{"compound": "full-Heusler HfCo2Sn", "method": "PBEsol+SOC", "magnetic moment per atom [μ_B/atom]": 0.50, "measured": "saturation moment per atom = 0.3925 μB"}
{"compound": "Ru7Al2", "space_group": "P-3m1", "method": "DFT-PBEsol", "magnetic moment per atom [μ_B/atom]": 0.17}
{"compound": "Mn2CoGa", "space_group": "F-43m", "system": "+3.6% (001) biaxial strain", "method": "DFT (LDA)", "remark": "doubtful", "magnetic moment per atom [μ_B/atom]": 0.51, "measured": "unstrained Mn2CoGa (F-43m): saturation moment per atom = 0.495 μB (polycrystal, 5 K, SQUID)"}
{"compound": "RuCo5", "space_group": "Cmmm", "method": "DFT-r2SCAN", "magnetic moment per atom [μ_B/atom]": 1.82}
{"compound": "FePt2Cd", "space_group": "P4/mmm", "method": "LDA (VWN)", "magnetic moment per atom [μ_B/atom]": 0.88}
{"compound": "BaCuO2 (barium cuprate)", "space_group": "Cmcm", "method": "DFT (LDA)", "remark": "doubtful: the run may have ended in a false, metastable or unconverged electronic or spin state", "magnetic moment per atom [μ_B/atom]": 0.00}
{"compound": "L21 TiCo2Al", "system": "+1.2% (001) biaxial strain", "method": "TASK", "remark": "doubtful", "magnetic moment per atom [μ_B/atom]": 0.25, "measured": "unstrained TiCo2Al (Fm-3m): saturation moment per atom = 0.185 μB"}
{"compound": "Co3PtN", "space_group": "Pm-3m", "system": "+2% (001) biaxial strain", "method": "r²SCAN+rVV10", "magnetic moment per atom [μ_B/atom]": 1.13}
{"compound": "ScFePt2", "space_group": "C2/m", "method": "SCAN+rVV10", "magnetic moment per atom [μ_B/atom]": 0.71}
{"compound": "MnRh2Ga", "space_group": "Fm-3m", "system": "ε = +1.5% along [001], all other strain components zero", "method": "r²SCAN+rVV10", "magnetic moment per atom [μ_B/atom]": 1.09}
{"compound": "TiFe4S4", "space_group": "I4/m", "method": "DFT-PBEsol", "magnetic moment per atom [μ_B/atom]": 0.53}
{"compound": "AgMn2TlTe4", "space_group": "I-42m", "method": "MS0", "magnetic moment per atom [μ_B/atom]": 0.00}
{"compound": "AuMnSb", "space_group": "P4/nmm", "method": "DFT-r2SCAN", "remark": "not the ground state", "magnetic moment per atom [μ_B/atom]": 1.48}
{"compound": "Mn5Si", "space_group": "Cmmm", "method": "DFT-PBEsol", "magnetic moment per atom [μ_B/atom]": 0.51}
{"compound": "Fr2MoCuI6", "space_group": "Fm-3m", "system": "at a pressure of 0.5 GPa", "method": "r²SCAN+rVV10", "remark": "not the ground state", "magnetic moment per atom [μ_B/atom]": 0.30}
{"compound": "MnAl2", "space_group": "P6/mmm", "method": "HISS", "remark": "not the ground state", "magnetic moment per atom [μ_B/atom]": 1.29}
{"compound": "TaVPt6", "space_group": "Cmmm", "method": "PBEsol+SOC", "magnetic moment per atom [μ_B/atom]": 0.08}
{"compound": "BaTiMnBi2O", "space_group": "Pmmm", "method": "AM05+U", "magnetic moment per atom [μ_B/atom]": 0.79}
{"compound": "LiFeSn2O6", "space_group": "R3", "method": "PBEsol+SOC", "remark": "not the ground state", "magnetic moment per atom [μ_B/atom]": 0.50}
{"compound": "GdCuMnGe2", "space_group": "I-4m2", "system": "-1.2% biaxial strain in the (100) plane", "method": "DFT-PBEsol", "magnetic moment per atom [μ_B/atom]": 2.03}
{"compound": "CrPt4", "space_group": "I4/m", "method": "LAK", "remark": "not the ground state", "magnetic moment per atom [μ_B/atom]": 0.02}
{"compound": "CrRh4", "space_group": "I4/m", "method": "WC", "magnetic moment per atom [μ_B/atom]": 0.30}
{"compound": "Co4Ir2Ni3", "space_group": "C2/m", "method": "DFT-PBEsol", "magnetic moment per atom [μ_B/atom]": 0.80}
{"compound": "CoRuAu2", "space_group": "I-4m2", "method": "LDA (VWN)", "magnetic moment per atom [μ_B/atom]": 0.80}